When Ba2P2S6 (P21/c) is measured, the band gap is 4.3 eV (powder, 295 K, UV-vis diffuse reflectance).
Task: estimate the HSE06 result for Ba₂P₂S₆ (barium hexathiohypodiphosphate) (P2₁/c).
Answer: theoretical VBM–CBM gap 4.3 eV

Task: estimate the r2SCAN result for SrPdH3 (Pm-3m).
Answer: volume per atom 11 Å3/atom

Task: estimate the an independent-particle absorption spectrum (r²SCAN+rVV10, shifted to HSE06's gap) result for MoSi₂P₂Te₂ (P6̄m2).
Answer: birefringence Δn at 589 nm 1.183, index of refraction n for 589 nm light 4.28 and theoretical optical absorption edge minus bandgap 0.72 eV

Q: What does r2SCAN give for Ca₂Ru₂Si (Immm)?
A: The solar-weighted absorptance of a planar surface is 46 %, the negative of the ratio of the real to the imaginary part of the permittivity at 633 nm is 0.01, the reflectance (633 nm) is 52 %, the luminous transmittance in daylight (10 nm film) is 34 %, the reflectivity difference ΔR between polarisations at λ = 633 nm is 23 points and the plasma frequency anisotropy ω_p,mid/ω_p,max along the principal axes is 0.99.

Task: estimate the r²SCAN+rVV10 result for LiGaGe (P6₃mc).
Answer: formation enthalpy -0.3 eV atom⁻¹

Task: estimate the r²SCAN+rVV10 result for TaO₂(OH) (Cc).
Answer: density ρ 7.62 g/cc, decomposition energy (negative if stable) 59 meV/atom and cohesive energy E_c 6.30 eV atom⁻¹

Task: estimate the r2SCAN result for ThHf₂ (P6/mmm).
Answer: total magnetic moment per atom 0.0 μB/atom

Task: estimate the r2SCAN result for CaPdSi (P2₁3).
Answer: total magnetic moment per atom 0.0 μB/atom

Q: What does a calculation of effective masses (r²SCAN on HSE06+D3's structure, without spin-orbit coupling) give for InBr (indium(I) bromide) (I4₁/amd)?
A: The smallest principal value of the conduction-band effective mass tensor is 0.25 m0, the electron effective mass in the heaviest direction is 0.35 m0, the electron density-of-states effective mass is 0.69 m0, the splitting between the lowest and next conduction bands at the conduction band minimum is 1.34 eV, the closest approach in energy of the next band to the lowest conduction band in the vicinity of the CBM is 1.07 eV and the avg. m_h* is 0.37 m0.

Q: What does r²SCAN+rVV10 give for AcPo (Fm3̄m)?
A: The total magnetic moment per atom is 0.0 μB/atom.

Task: estimate the HSE06 result for K3SbS4 (I-43m).
Answer: theoretical VBM–CBM gap 3.4 eV

Task: estimate the a learned potential, quasi-harmonic to first order, on a structure that the potential relaxed and DFT didn't result for CaAgBi (P6₃mc).
Answer: orientationally averaged coefficient of linear thermal expansion α at 300 K from a machine-learned interatomic potential 20.1 ppm/K, mean Grüneisen constant at 300 K using a machine-learned force field 1.95, thermal pressure coefficient αK_T at 300 K (MLIP) 3.04 MPa/K, α_a(300 K) from a machine-learned interatomic potential 13.7 ppm/K, linear thermal expansion coefficient along the b axis at 300 K from a machine-learned potential 13.7 ppm/K and α_c (300 K, MLIP) 32.8 ppm/K

Task: estimate the rev-vdW-DF2 result for RbBiF₄ (P2₁).
Answer: volume per atom 21 Å3/atom

Q: What does r²SCAN+D4 give for Li3AuS2 (Ibam)?
A: The minimum energy spacing between the highest and second-highest valence bands near the band edge is 0.34 eV, the smallest principal effective mass of holes is 0.21 m0, the largest principal effective mass of holes is 1.30 m0, the splitting between the top two valence bands at the VBM is 0.42 eV and the limited electron DOS mass is 0.62 m0.

Q: What does HSE06 give for Bi2Ge2TeSe4 (P-3m1)?
A: The theoretical E_g^dir is 1.10 eV.

Task: estimate the r2SCAN result for BaCdOS (P63mc).
Answer: formation enthalpy -1.9 eV atom⁻¹

Experimentally, La2O2Te (I4/mmm) has a volume of 22.13 Å³/atom (diffraction).
Task: estimate the r2SCAN result for La₂O₂Te (lanthanum oxytelluride) (I4/mmm).
Answer: volume per atom 22 Å3/atom

Task: estimate the HSE06 result for NaMgPO₄ (sodium magnesium phosphate) (I4̄).
Answer: theoretical VBM–CBM gap 6.6 eV

Task: estimate the PBEsol result for LiMg₄In (Amm2).
Answer: electrical resistivity due to phonon scattering at 300 K along the least resistive direction 6.59 micro-ohm cm, electrical resistivity anisotropy ratio (max/min) 1.43, Ziman resistivity ρ_e-ph at T = 77 K 1.23 micro-ohm cm, temperature coefficient of the phonon-limited resistivity at 300 K 0.36 % per K, electron mean free time in the Drude model at 300 K 14.8 fs and DFT-PBEsol intraband plasma frequency 6.57 eV

Q: What does r2SCAN give for HfTi₂Os₃ (P4/mmm)?
A: The bulk resistivity at room temperature is 5 micro-ohm cm.

Q: What does r²SCAN+rVV10 give for ZnInGaTe₄ (I4̄)?
A: The formation enthalpy is -0.5 eV atom⁻¹.

Task: estimate the HSE06 result for ZrSn2SeS5 (P3m1).
Answer: theoretical VBM–CBM gap 1.2 eV

Q: What does r2SCAN give for Yb₂Bi (P6₃/mmc)?
A: The volume per atom is 30 Å3/atom.

Q: What does r²SCAN+rVV10 give for Be2BP5O16 (P2)?
A: The total magnetic moment per atom is 0.0 μB/atom.

Q: What does r²SCAN+rVV10 give for YGaS (P4/nmm)?
A: The total magnetic moment per atom is 0.0 μB/atom.

Task: estimate the r2SCAN result for KMo2O6 (Fm-3m).
Answer: density ρ 4.75 g/cc, decomposition energy (negative if stable) 50 meV/atom, cohesive energy E_c 5.39 eV atom⁻¹ and electronic density of states at the Fermi level N(E_F) 0.16 per eV per atom

Task: estimate the r2SCAN result for CeYbN₂ (R3̄m).
Answer: theoretical VBM–CBM gap 0.0 eV

Task: estimate the r²SCAN+rVV10 result for K₃TcO₂(CN)₄ (P1̄).
Answer: lowest optic-mode frequency ω_opt,min 77 cm^-1, maximum phonon frequency ω_max at Γ (with NAC) 2193 cm^-1, total hyperbolic bandwidth 209 cm^-1 and frequency of the softest polar mode 77 cm^-1

Task: estimate the r2SCAN result for Ba₅H₂S₂I₄ (Cmcm).
Answer: formation enthalpy -1.8 eV atom⁻¹

Task: estimate the r2SCAN result for YRuGa (Pnma).
Answer: current spin polarization P (majority minus minority) 0.0 %, lowest intraband plasma frequency over all polarization directions 2.56 eV, ω_p (maximum over directions) 3.57 eV, resistivity–mean free path product 16.7 10⁻¹⁶ Ω m², ρλ along the best axis 12.9 10⁻¹⁶ Ω m² and resistivity scaling figure of merit ρ_0 × λ (worst axis) 24.7 10⁻¹⁶ Ω m²

Q: What does r²SCAN+rVV10 give for AcBr₃ (actinium bromide) (P6₃/m)?
A: The total magnetic moment per atom is 0.0 μB/atom.

Q: What does r2SCAN give for TlSe (thallium monoselenide) (Fm3̄m)?
A: The lowest of the three principal plasma energies is 6.14 eV and the solar-weighted absorptance of a planar surface is 40 %.